Computed values

Crystal & Symmetry & Case & experiment & Functional & Remark & Result \\
\hline
SnAg2S2Se & #36 & - & - & PBE0 & - & calculated electronic band gap 1.67 eV \\
Mn2CoAl & F-43m & - & - & BEEF-vdW & doubtful: the moment doesn't fit the electron count, so bands are partly filled on this k-mesh & maximum atom-resolved spin moment 3.145 Bohr magnetons \\
WTi2 & #139 & - & - & DFT (r2SCAN) & - & density of states N(E) averaged over approximately EF ± 0.4 eV 1.457 states/eV per atom \\
AlSr2GeAs & #2 & point defect Sn_{Ge}, substitution level 1/6 & - & DFT (r2SCAN) & - & substitution energy -0.13 eV \\
TiTaSb & I4/mmm & (100) surface, 4.0 Å film & - & DFT (r2SCAN) & - & density of states N(E) averaged over approximately EF ± 0.2 eV 1.295 states/eV per atom \\
AgLiCl2 & #115 & neutral point defect v_{Cl}, 32-atom supercell & - & r2SCAN+D4 & - & total magnetization of the cell 1 Bohr magnetons; maximum atom-resolved spin moment 0.140 Bohr magnetons \\
Co2AuCuSn4 & P-3m1 & (10-10) surface, 7.0 Å film & - & HISS & doubtful & E_vac − EF 4.61 eV \\
GaRh2Ta & #123 & neutral point defect Rh_{Ta}, 32-atom supercell & - & r2SCAN+SOC & - & density of states N(E) averaged over approximately EF ± 0.4 eV 0.464 states/eV per atom \\
Bi10Se3 & #166 & - & - & HSE06+D3(BJ) & - & calculated E_LUMO − E_HOMO 0.016 eV \\
Fe6AlGe & P4/mmm & Zn substituting for Ge, 1 in 4 & - & MACE-MPA-0 (machine-learned potential) & - & substitution energy 0.49 eV \\
LuVO4 & P2/c & - & LuVO4 (I41/amd): band gap = 3.87 eV (luminescence excitation spectra) & hybrid DFT (HSE06) & - & calculated electronic band gap 3.32 eV \\
Ru2ZrBa3O9 & #194 & - & - & DFT (r2SCAN) & - & formation energy from the elements -2.56 eV atom⁻¹ \\